Computed values

* marcasite-type RuAs<sub>2</sub>: LDA isotropic shear modulus μ (Hill approximation) 118.4 GPa, VRH-averaged elastic modulus E 289.6 GPa, Poisson's ratio from the Hill-averaged bulk and shear moduli 0.223, longitudinal acoustic velocity (polycrystalline average) 6.303 km/s, v<sub>t</sub> (polycrystal) 3.764 km/s
* Pb2BiTaO6 in Pmm2, at 1.5 GPa: rev-vdW-DF2 unit cell dimension a 3.941 Å, unit-cell edge length b 7.938 Å, c-axis lattice parameter 5.281 Å, theoretical density 9.050 g cm⁻³, avg. NN distance r<sub>NN</sub> 2.090 Å, shortest Bi–neighbor distance in the first coordination shell 2.221 Å
* rutile GeO<sub>2</sub>, ε_[100] = -1.6%, uniaxial: PBE average volume per atom 9.7 Å3/atom [experiment: unstrained GeO2 (P42/mnm): volume 9.26 Å³/atom (diffraction)]
* orthorhombic Sn<sub>2</sub>ZrTiO<sub>6</sub> in Amm2, +1.5% (001) biaxial strain: PBE average volume per atom 14.4 Å3/atom
* orthorhombic FeNiBi<sub>2</sub> in Cmmm, ε_[100] = -1.2%, uniaxial: PBEsol unit cell dimension a 5.329 Å, unit-cell edge length b 9.832 Å, c-axis lattice parameter 8.925 Å, theoretical density 11.35 g cm⁻³, avg. NN distance r<sub>NN</sub> 2.682 Å, shortest Ni–neighbor distance in the first coordination shell 2.664 Å
* rhombohedral Sc<sub>3</sub>InN<sub>4</sub> in R-3m: LAK m<sub>h</sub>* (harmonic average over directions) 0.422 mₑ
* anti-CdCl2-type Cs<sub>2</sub>O, -2.25% (0001) biaxial strain, out-of-plane dimension fixed: PBEsol m<sub>h</sub>* (harmonic average over directions) 2.027 mₑ, strain energy 3.946 meV/atom, ⟨σ<sub>∥</sub>⟩ (tension positive) -0.775 GPa
* trigonal Cd<sub>2</sub>ZnSTe<sub>2</sub> in P3m1: PBE isotropic shear modulus μ (Hill approximation) 11.11 GPa, VRH-averaged elastic modulus E 30.49 GPa, elastic stiffness constant C<sub>11</sub> 50.58 GPa, elastic stiffness constant C<sub>12</sub> 34.56 GPa, elastic stiffness constant C<sub>13</sub> 28.31 GPa, elastic stiffness constant C<sub>33</sub> 79.25 GPa
* hexagonal PbHfSi<sub>3</sub>O<sub>9</sub> in P-6c2: BLYP CBM effective mass 1.72 mₑ
* orthorhombic Hf<sub>3</sub>TiVN<sub>5</sub> in Imm2: PBE (remark: doubtful) largest Hf–ligand distance in the first coordination shell 2.265 Å
* WMo3S5Se3 in Cm, +1.5% biaxial strain in the (100) plane: PET-MAD-S 1.6+D3(BJ) (machine-learned potential) strain energy 6.668 meV/atom, ⟨σ<sub>∥</sub>⟩ (tension positive) 3.636 GPa
* hexagonal NaNbS<sub>2</sub> in P6<sub>3</sub>/mmc, -3% (10-10) biaxial strain: PBE c-axis lattice parameter 13.84 Å, theoretical density 4.324 g cm⁻³, avg. NN distance r<sub>NN</sub> 2.549 Å, shortest S–neighbor distance in the first coordination shell 2.484 Å, largest S–ligand distance in the first coordination shell 2.518 Å, lattice strain Δd/d<sub>0</sub> of the (10-10) planes 1.762 % [experiment: unstrained NaNbS2 (P63/mmc): a = 3.366, c = 14.52 Å (diffraction)]
* trigonal BAlAsSb in P3m1, P = 4 GPa: PBEsol average volume per atom 19.6 Å3/atom
* InTe in I4/mcm: PBEsol average volume per atom 30.5 Å3/atom [experiment: InTe (Fm-3m): volume 29.22 Å³/atom (diffraction)]
* tetragonal K<sub>2</sub>TaNbSe<sub>6</sub> in P4/mmm: SevenNet-l3i5 (machine-learned potential) (remark: without LO-TO splitting) highest Γ-point phonon frequency 213 cm^-1
* orthorhombic NbWMo<sub>2</sub>Ge<sub>8</sub> in Pmmm, uniaxial [100] strain of +2%, laterally clamped: r2SCAN DOS near E<sub>F</sub> (about ±0.4 eV) 0.262 states/eV per atom